DFT results

With BEEF-vdW, we obtain for ScSb2S4Br (C2/m) (remark: without LO-TO splitting) a highest zone-center phonon frequency of 301 cm⁻¹. Calculations on half-Heusler LuNiBi (F-43m) with DFT-PBEsol yield a density of 11.70 g/cm³, a mean distance to the nearest neighbour of 2.733 Å, a lattice constant a of 6.311 Å and a mean distance from the Lu site to its 4 nearest neighbours of 2.733 Å. Measurements on it find a = 6.335 Å (polycrystal, powder X-ray diffraction). Calculations on Au3GaAlSb5 (R3m) with DFT-r2SCAN yield a density of states within about 0.2 eV of the Fermi level of 0.498 states/eV per atom. Calculations on HgBe4STe4 (R3m) with HSEsol yield a volume of 22.4 Å³ per atom. Calculations on CN₄Nb₄Ti (P6̄m2, no. 187) with HSE12s+SOC yield a volume of 10.5 Å³ per atom. Calculations on Bi₃InS₆ (R3m, no. 160) ((0001) plane strained biaxially by +1.5%) with r2SCAN+D3(BJ) (remark: without LO-TO splitting) yield a highest zone-center phonon frequency of 269 cm⁻¹. Calculations on Al₅MoNbPt (Pmm2, no. 25) with vdW-DF (remark: doubtful: it includes the strain energy of another functional's geometry) yield a formation energy of -0.45 eV per atom. With DFT-HSE06, we obtain for ordered Ge₀.₇₅Sn₀.₂₅ (P3m1, no. 156) (remark: doubtful: it includes the strain energy of another functional's geometry) a formation energy of 0.07 eV per atom. With AM05, we obtain for AgVZn₂ (P4/mmm, no. 123) a density of states within about 0.2 eV of the Fermi level of 0.575 states/eV per atom and a mean Fermi velocity of 4.131 10⁵ m/s. With PET-OMAD-S (machine-learned potential), we obtain for Lu₃P₆YZr₂ (Amm2, no. 38) a volume of 19.6 Å³ per atom. Calculations on AgGa₂Sc (P4/mmm, no. 123) with OFR2 yield a density of states within about 0.2 eV of the Fermi level of 0.473 states/eV per atom and a mean Fermi velocity of 6.741 10⁵ m/s. With DFT (LDA), we obtain for AlIn₂N₅Y₂ (R3̄m, no. 166) a computed smallest direct gap of 1.576 eV.